{"compound": "HfSnO4", "space_group": "P-421m", "method": "PBEsol", "remark": "doubtful: two programs disagree under PBEsol", "Poisson's ratio from the Hill-averaged bulk and shear moduli": 0.302, "polycrystalline longitudinal elastic wave velocity vl [km s⁻¹]": 6.424}
{"compound": "PbZrO3 (PZO)", "space_group": "Pm-3m", "system": "at 5 gigapascals", "method": "PBEsol", "Poisson's ratio from the Hill-averaged bulk and shear moduli": 0.300, "polycrystalline longitudinal elastic wave velocity vl [km s⁻¹]": 6.077, "transverse sound velocity vt of the polycrystalline aggregate [km s⁻¹]": 3.250, "ΘD (elastic) [K]": 451.3}
{"compound": "zinc-blende magnesium telluride", "method": "r2SCAN+D4", "Poisson's ratio from the Hill-averaged bulk and shear moduli": 0.344, "polycrystalline longitudinal elastic wave velocity vl [km s⁻¹]": 3.877, "transverse sound velocity vt of the polycrystalline aggregate [km s⁻¹]": 1.893, "ΘD (elastic) [K]": 196.7}
{"compound": "Hf2SrPbO6", "space_group": "Fm-3m", "method": "LDA", "Poisson's ratio from the Hill-averaged bulk and shear moduli": 0.271, "polycrystalline longitudinal elastic wave velocity vl [km s⁻¹]": 5.979, "transverse sound velocity vt of the polycrystalline aggregate [km s⁻¹]": 3.349, "ΘD (elastic) [K]": 466.1}
{"compound": "BaHF (barium hydride fluoride)", "space_group": "F-43m", "method": "PBEsol", "Poisson's ratio from the Hill-averaged bulk and shear moduli": 0.281, "polycrystalline longitudinal elastic wave velocity vl [km s⁻¹]": 4.192, "transverse sound velocity vt of the polycrystalline aggregate [km s⁻¹]": 2.315, "ΘD (elastic) [K]": 283.3}
{"compound": "CaSnO3 (calcium stannate)", "space_group": "Pm-3m", "system": "with the lattice vectors of SrSnO3", "observed": "unstrained CaSnO3 (orthorhombic, Pnma): longitudinal speed of sound 6.97 km/s (polycrystal), transverse speed of sound 4.02 km/s (polycrystal)", "method": "PBE", "Poisson's ratio from the Hill-averaged bulk and shear moduli": 0.248, "polycrystalline longitudinal elastic wave velocity vl [km s⁻¹]": 6.788, "transverse sound velocity vt of the polycrystalline aggregate [km s⁻¹]": 3.931, "ΘD (elastic) [K]": 540.2}
{"compound": "zinc-blende gallium arsenide", "space_group": "F-43m", "observed": "Poisson's ratio 0.24, microindentation hardness 7.5 GPa, longitudinal speed of sound 5.24 km/s, transverse speed of sound 3.35 km/s (single crystal, 300 K, piezoelectrically active shear mode), Debye temperature 344 K (0 K)", "method": "RPBE+D3", "Poisson's ratio from the Hill-averaged bulk and shear moduli": 0.245, "HV (empirical estimate) [GPa]": 6.124, "polycrystalline longitudinal elastic wave velocity vl [km s⁻¹]": 4.863, "transverse sound velocity vt of the polycrystalline aggregate [km s⁻¹]": 2.825, "ΘD (elastic) [K]": 325.2}
{"compound": "In3La", "space_group": "Pm-3m", "observed": "Debye temperature 170 K (AuCu3 type, calorimetric, specific heat)", "method": "PBE+D3", "Poisson's ratio from the Hill-averaged bulk and shear moduli": 0.261, "polycrystalline longitudinal elastic wave velocity vl [km s⁻¹]": 3.542, "transverse sound velocity vt of the polycrystalline aggregate [km s⁻¹]": 2.014, "ΘD (elastic) [K]": 222.6}
{"compound": "InCa", "space_group": "Pm-3m", "method": "PBEsol", "Poisson's ratio from the Hill-averaged bulk and shear moduli": 0.250, "polycrystalline longitudinal elastic wave velocity vl [km s⁻¹]": 3.829, "transverse sound velocity vt of the polycrystalline aggregate [km s⁻¹]": 2.211, "ΘD (elastic) [K]": 242.6}
{"compound": "rock-salt scandium nitride", "observed": "Debye temperature 721 K", "method": "PBEsol", "Poisson's ratio from the Hill-averaged bulk and shear moduli": 0.191, "polycrystalline longitudinal elastic wave velocity vl [km s⁻¹]": 9.979, "transverse sound velocity vt of the polycrystalline aggregate [km s⁻¹]": 6.165, "ΘD (elastic) [K]": 905.2}
{"compound": "TiHfBa2O6", "space_group": "Fm-3m", "method": "PBE", "Poisson's ratio from the Hill-averaged bulk and shear moduli": 0.239, "polycrystalline longitudinal elastic wave velocity vl [km s⁻¹]": 6.430, "transverse sound velocity vt of the polycrystalline aggregate [km s⁻¹]": 3.766, "ΘD (elastic) [K]": 517.9}
{"compound": "antiperovskite GaCr3N", "method": "LDA", "Poisson's ratio from the Hill-averaged bulk and shear moduli": 0.299, "polycrystalline longitudinal elastic wave velocity vl [km s⁻¹]": 7.805, "transverse sound velocity vt of the polycrystalline aggregate [km s⁻¹]": 4.177, "ΘD (elastic) [K]": 633.9}
{"compound": "AuPd", "space_group": "Pm-3m", "method": "WC", "Poisson's ratio from the Hill-averaged bulk and shear moduli": 0.394}
{"compound": "rock-salt titanium carbide", "observed": "Poisson's ratio 0.19 (face centered cubic), longitudinal speed of sound 10.12 km/s (ceramic, ultrasonic pulse-echo), transverse speed of sound 6.1 km/s (ceramic, 96% dense, pulse-echo ultrasonic), Debye temperature 860 K (calorimetric)", "method": "r²SCAN", "Poisson's ratio from the Hill-averaged bulk and shear moduli": 0.207, "polycrystalline longitudinal elastic wave velocity vl [km s⁻¹]": 10.31, "transverse sound velocity vt of the polycrystalline aggregate [km s⁻¹]": 6.265, "ΘD (elastic) [K]": 951.7}
{"compound": "rock-salt lead telluride", "space_group": "Fm-3m", "observed": "Poisson's ratio 0.26, longitudinal speed of sound 2910 m/s, or 2.91 km/s (rock-salt, ultrasonic), transverse speed of sound 1600 m/s (NaCl type), Debye temperature 125 K (cubic, single crystal)", "method": "LDA", "Poisson's ratio from the Hill-averaged bulk and shear moduli": 0.236, "polycrystalline longitudinal elastic wave velocity vl [km s⁻¹]": 3.232, "transverse sound velocity vt of the polycrystalline aggregate [km s⁻¹]": 1.900, "ΘD (elastic) [K]": 197.3}
{"compound": "ε-iron monosilicide", "space_group": "P213", "observed": "Debye temperature 515 K (calorimetric)", "method": "PBE", "Poisson's ratio from the Hill-averaged bulk and shear moduli": 0.238, "polycrystalline longitudinal elastic wave velocity vl [km s⁻¹]": 7.996, "transverse sound velocity vt of the polycrystalline aggregate [km s⁻¹]": 4.686, "ΘD (elastic) [K]": 695.6}
{"compound": "rock-salt potassium fluoride", "observed": "Poisson's ratio 0.275 (isotropic average of measured elastic constants), longitudinal speed of sound 4.64 km/s (at 298 K), transverse speed of sound 2.549 km/s (rock salt, 300 K, Hill average of single-crystal constants, ultrasonic pulse), Debye temperature 333 K (rocksalt, calorimetric, low-temperature limit)", "method": "PBE", "Poisson's ratio from the Hill-averaged bulk and shear moduli": 0.262, "polycrystalline longitudinal elastic wave velocity vl [km s⁻¹]": 4.628, "transverse sound velocity vt of the polycrystalline aggregate [km s⁻¹]": 2.630, "ΘD (elastic) [K]": 321.1}
{"compound": "rock-salt yttrium arsenide", "method": "r²SCAN", "Poisson's ratio from the Hill-averaged bulk and shear moduli": 0.215, "polycrystalline longitudinal elastic wave velocity vl [km s⁻¹]": 5.364, "transverse sound velocity vt of the polycrystalline aggregate [km s⁻¹]": 3.230, "ΘD (elastic) [K]": 365.2}
{"compound": "Au2Pb", "space_group": "Fd-3m", "observed": "Au2Pb (low-temperature primitive orthorhombic, Pbcn): Debye temperature 133 K (calorimetric, low-temperature heat capacity)", "method": "LDA", "Poisson's ratio from the Hill-averaged bulk and shear moduli": 0.386, "polycrystalline longitudinal elastic wave velocity vl [km s⁻¹]": 3.243, "transverse sound velocity vt of the polycrystalline aggregate [km s⁻¹]": 1.399, "ΘD (elastic) [K]": 172.2}
{"compound": "Ag3Ni", "space_group": "Pm-3m", "system": "with the lattice vectors of PtAg3", "method": "PBEsol", "Poisson's ratio from the Hill-averaged bulk and shear moduli": 0.369, "polycrystalline longitudinal elastic wave velocity vl [km s⁻¹]": 3.586, "transverse sound velocity vt of the polycrystalline aggregate [km s⁻¹]": 1.634, "ΘD (elastic) [K]": 217.2}
{"compound": "BaSe", "space_group": "Fm-3m", "system": "on the lattice of BaTe", "method": "rSCAN", "Poisson's ratio from the Hill-averaged bulk and shear moduli": 0.134, "polycrystalline longitudinal elastic wave velocity vl [km s⁻¹]": 2.919, "transverse sound velocity vt of the polycrystalline aggregate [km s⁻¹]": 1.898, "ΘD (elastic) [K]": 175.1}
{"compound": "zinc-blende aluminum arsenide", "space_group": "F-43m", "observed": "Poisson's ratio 0.27, microindentation hardness 5 GPa (sphalerite, 50 g load), longitudinal speed of sound 5.7 km/s (approximate, derived from GaAs/AlAs superlattice line frequencies with elastic model, along growth axis, Raman folded acoustic phonons), Debye temperature 417 K (sphalerite)", "method": "PBEsol", "Poisson's ratio from the Hill-averaged bulk and shear moduli": 0.267, "HV (empirical estimate) [GPa]": 6.010, "polycrystalline longitudinal elastic wave velocity vl [km s⁻¹]": 5.809, "transverse sound velocity vt of the polycrystalline aggregate [km s⁻¹]": 3.278, "ΘD (elastic) [K]": 382.6}
{"compound": "cubic BaSnO3", "space_group": "Pm-3m", "observed": "Poisson's ratio 0.221 (polycrystal, 95% dense, ultrasonic pulse-echo), longitudinal speed of sound 6373 m/s (ceramic, 95% dense, ultrasonic pulse-echo), transverse speed of sound 3.81 km/s (at 95% of the theoretical density, at room temperature, by ultrasonic pulse-echo, on a sintered polycrystal), Debye temperature 522 K (ceramic, from elastic constants, 95% dense, ultrasonic pulse-echo)", "method": "LAK", "Poisson's ratio from the Hill-averaged bulk and shear moduli": 0.236, "polycrystalline longitudinal elastic wave velocity vl [km s⁻¹]": 6.472, "transverse sound velocity vt of the polycrystalline aggregate [km s⁻¹]": 3.806, "ΘD (elastic) [K]": 516.5}
{"compound": "Zn2Y", "space_group": "Fd-3m", "system": "with the lattice vectors of HfZn2", "method": "r²SCAN", "Poisson's ratio from the Hill-averaged bulk and shear moduli": 0.288, "polycrystalline longitudinal elastic wave velocity vl [km s⁻¹]": 5.556, "transverse sound velocity vt of the polycrystalline aggregate [km s⁻¹]": 3.030, "ΘD (elastic) [K]": 398.5}